Simulation summary

CdInAsS [R3m] was studied in r²SCAN, where its cell volume per atom equals 27.0 A^3/atom.

Tl3TaSe2S2 [No. 42] was studied in r²SCAN+rVV10, where its cell volume per atom equals 29.4 A^3/atom.

Within DFT-LDA, Ta3Te2 [No. 139] is found to have a cell volume per atom of 21.4 A^3/atom.

Ni7B3 [P63mc] was studied in r²SCAN+rVV10, where its cell volume per atom equals 8.9 A^3/atom.

Within r²SCAN+rVV10, CuBi [Pmma] is found to have a cell volume per atom of 21.7 A^3/atom.

Within rev-vdW-DF2, ZrSe5 [No. 63] is found to have a cell volume per atom of 26.2 A^3/atom.

Zr3Ru4In [No. 229] was studied in r²SCAN, where its cell volume per atom equals 16.9 A^3/atom.

Within r²SCAN, Zr4Cu2In5 [No. 12] is found to have a cell volume per atom of 20.7 A^3/atom.

Within r²SCAN+rVV10, As2Te3 [P21/c] is found to have a cell volume per atom of 30.9 A^3/atom. When As2Te3 (C2/m) is measured, the volume is 28.25 Å³/atom (diffraction).

Cs8AgCu16V7Se32 [No. 1] was studied in r²SCAN+rVV10, where its cell volume per atom equals 25.8 A^3/atom.

CuV2O6 [No. 2] was studied in HSE, where its cell volume per atom equals 13.1 A^3/atom.

Within r²SCAN+rVV10, FeIn24Si11S36 [P1] is found to have a cell volume per atom of 25.0 A^3/atom.

Within r²SCAN, ScGa2 [No. 65] is found to have a cell volume per atom of 17.7 A^3/atom. As measured, ScGa2 (Imma) has a volume of 18.06 Å³/atom (diffraction).

Within r²SCAN, CsIn5S8 [No. 12] is found to have a cell volume per atom of 24.4 A^3/atom.

Within r²SCAN+rVV10, LuScO3 [Ibca] is found to have a cell volume per atom of 12.8 A^3/atom.

corundum-type Mg4Ta2O9 was studied in HSE, where its cell volume per atom equals 10.8 A^3/atom. Experiment gives Mg4Ta2O9 (P-3c1) a volume of 10.82 Å³/atom (diffraction).